DFT results

Crystal & Space group & Case & experiment & Functional & Remark & Result \\
\hline
Ba4Au3Ge20 & Pm-3n & - & a = 10.799 Å (diffraction) & rVV10 & - & a-axis length 11.060 Å \\
NaCl-type SrTe & - & - & bulk modulus 40 GPa & optB86b-vdW & - & bulk modulus K 35 GPa \\
K$_2$Si$_2$O$_5$ & Cc & - & volume 15.15 Å³/atom (150 K, diffraction) & GGA-PBEsol & - & atomic volume 15 A^3/atom \\
Li$_2$SO$_4$·H$_2$O & P2$_1$ & geometry: r2SCAN & - & an optimally tuned hybrid & - & calculated band-gap energy 10.3 eV \\
BaMn$_2$P$_2$ & I4/mmm & - & - & revPBE & - & elastic stiffness coefficient c$_{33}$ 83.2 GPa; elastic stiffness coefficient c$_{44}$ 28.6 GPa; elastic stiffness coefficient c$_{66}$ 41.9 GPa \\
TiOCl & Pmmn & - & - & r2SCAN0 & - & isotropic shear modulus 21.8 GPa; polycrystalline Young's modulus E 52.8 GPa; orientation-averaged Poisson's ratio 0.212; elastic stiffness coefficient c$_{11}$ 110 GPa; elastic stiffness coefficient c$_{12}$ 31.8 GPa; elastic stiffness coefficient c$_{13}$ 7.0 GPa \\
Ca3Cr2Si3O12 & Ia-3d & - & a = 11.999 Å (garnet, 299 K, X-ray diffraction) & vdW-DF-cx & - & a-axis length 11.992 Å \\
chalcopyrite ZnSnP$_2$ & - & - & a = 5.652, c = 11.305 Å (chalcopyrite, 298 K) & vdW-DF2 & - & a-axis length 5.851 Å; unit cell dimension c 11.733 Å \\
cubic perovskite TlMnCl$_3$ & Pm$\bar{3}$m & - & - & r²SCAN & in its own antiferromagnetic order & magnetization M 0.0 μ_B/atom \\
Rh$_2$FeSn & I4/mmm & - & a = 4.15, c = 6.91 Å & optB86b-vdW & - & a-axis length 4.113 Å; unit cell dimension c 7.049 Å \\
perovskite KMgF3 & Pm-3m & - & C44 49.83 GPa & r2SCAN+rVV10 & - & elastic stiffness coefficient c$_{33}$ 157 GPa; elastic stiffness coefficient c$_{44}$ 51.6 GPa; elastic stiffness coefficient c$_{66}$ 51.6 GPa \\
alpha-Sb$_5$O$_7$I & - & - & optical gap 3.3 eV (2MC, single crystal, 298 K, optical absorption edge) & AM05 & it relaxed far from the starting structure & calculated smallest direct gap 2.67 eV \\
YGa2 & P6/mmm & - & a = 4.217, c = 4.111 Å (AlB2 type) & r2SCAN+rVV10 & - & a-axis length 4.165 Å; unit cell dimension c 4.110 Å \\
Heusler Ni$_2$MnIn & - & - & volume 13.96 Å³/atom (diffraction) & r²SCAN & - & atomic volume 14 A^3/atom \\
Fe3Si & Fm-3m & - & Debye temperature 435 K & GGA-PBEsol & - & longitudinal velocity of sound 6.90 km/s; shear-wave speed 3.81 km/s; Debye characteristic temperature 567 K \\
zinc-blende ZnTe & - & - & C44 31.2 GPa (cubic) & GGA-PBEsol & - & elastic stiffness coefficient c$_{33}$ 71.2 GPa; elastic stiffness coefficient c$_{44}$ 32.1 GPa; elastic stiffness coefficient c$_{66}$ 32.1 GPa \\